Computed values

Within MACE-MPA-0+D3(BJ) (machine-learned potential), Hg substituting for Ga in InGaO3 (space group R32) (1 in 8) is found to have a substitution energy of 4.67 eV.

WMoNa4O8 (space group #216) was studied in PBEsol, where its cell volume per atom equals 13.4 Å^3/atom.

the TiHfN2 (010) surface (space group #59) (thickness t = 8.7 Å) was studied in r2SCAN, where its calculated bandgap energy equals 0.00 eV.

Zn substituting for Mg in MgFe2O4 (space group Imma) (1 in 4) was studied in PBEsol, where its substitution energy equals 2.44 eV.

Within LDA, the PtIrGe2 (100) surface (space group #31) (thickness t = 7.3 Å) is found to have a WF of 5.01 eV.

Within PBE, MnP-type CrP (space group #62) is found to have an enthalpy of formation of -0.56 eV atom⁻¹. In experiments on it, the formation enthalpy is -124 kJ/mol (give or take 0.044, at 298 K, by chemical transport).

Within r2SCAN, the vacancy-ordered double perovskite PtCs2I6 (111) surface (thickness t = 6.5 Å) is found to have an E_vac − E_VBM of 5.71 eV.

PdPtSbBi (space group P3m1) was studied in MACE-MPA-0 (machine-learned potential) (remark: without LO-TO splitting), where its top zone-centre optical mode equals 164 cm^-1.